Computed values

formula	space group	case	experimental value	functional	remark	result
RbO	F-43m	-	-	MACE-MPA-0 (machine-learned potential)	-	V/N 31.4 Å³/atom
akimotoite (MgSiO3)	R-3	-	highest zone-centre phonon = 802 cm⁻¹ (powder, 293 K, Raman spectroscopy)	MACE-MPA-0 (machine-learned potential)	without LO-TO splitting	highest-frequency Γ mode without LO–TO splitting 752 cm⁻¹
MnCoGe (manganese cobalt germanide)	P63/mmc	(0001) biaxial strain, ε_∥ = +2%, ε_⊥ = 0	-	PBEsol	-	average nearest-neighbour interatomic distance 2.416 Å; shortest center-to-vertex distance in the Co coordination polyhedron 2.369 Å; longest Co–neighbour distance in the first coordination sphere 2.681 Å
HfGeTe4	Cmc21	-	-	r2SCAN+rVV10	-	CBM effective mass 0.35 m_0
Ca-Cd-Sn compound CaCdSn	P-62m	+3.38% shear deformation between [11-20] and [1-100]	-	LDA	-	E(ε) − E(0) 2.323 meV atom⁻¹; shear stress σ_s 0.964 GPa
Ag2PbGeTe4	Ama2	-	-	r2SCAN	doubtful	hole effective mass (harmonic mean over directions) 0.318 m_0
CeCu2Ge2 (cerium copper germanide)	I4/mmm	-	-	PET-OMat-S (machine-learned potential)	-	E_form -0.50 eV per atom
InGa5Al2N8 (indium gallium aluminum nitride)	I-4m2	biaxially strained by +1% in the (001) plane	-	GFN1-xTB (tight binding)	-	E(ε) − E(0) 1.097 meV atom⁻¹; ⟨σ_∥⟩ (tension positive) 1.322 GPa
rock-salt YN	Fm-3m	under uniaxial strain of -1.6% in the [110] direction	unstrained YN (Fm-3m): volume = 14.65 Å³/atom (diffraction)	PBEsol	-	V/N 14.2 Å³/atom
TiSiO4	Cmmm	-	-	GW (G0W0@PBE)	-	computed minimum direct band gap 2.790 eV
ScAl5N6 (scandium aluminum nitride)	C2/m	under uniaxial strain of +1% in the [010] direction	-	PBEsol	-	hole effective mass (harmonic mean over directions) 0.576 m_0; E(ε) − E(0) 1.245 meV atom⁻¹; σ_uniaxial (tensile > 0) 4.628 GPa
Nb5N6 (niobium nitride)	P63/mcm	under uniaxial strain of +1.2% in the [11-20] direction	unstrained Nb5N6 (P63/mcm): volume = 11.02 Å³/atom (diffraction)	PET-OMAD-S (machine-learned potential)	-	V/N 11.0 Å³/atom
Ni	-	-	saturation moment per atom = 0.616 μB	r2SCAN	-	net magnetic moment μ 0.74 μB per atom
MgZnW2O8	P2	-	-	PBEsol	-	CBM effective mass 1.59 m_0
Pb3GeSSe2Te	-	isolated sheet, uniaxially strained by +0.75% along a shortest lattice vector	-	PBE	-	lattice constant a 4.367 Å; lattice parameter b 8.660 Å; average nearest-neighbour interatomic distance 2.756 Å; thickness excluding van der Waals radii 3.144 Å; shortest center-to-vertex distance in the Pb coordination polyhedron 2.794 Å; longest Pb–neighbour distance in the first coordination sphere 3.226 Å
Ni-Au-Cu-Sn compound Ni4AuCuSn2	Amm2	+1% strain along the [100] axis, no transverse cell relaxation	-	WC	-	mean density of states in a window of roughly ±0.2 eV centred on E_F 0.596 states/eV per atom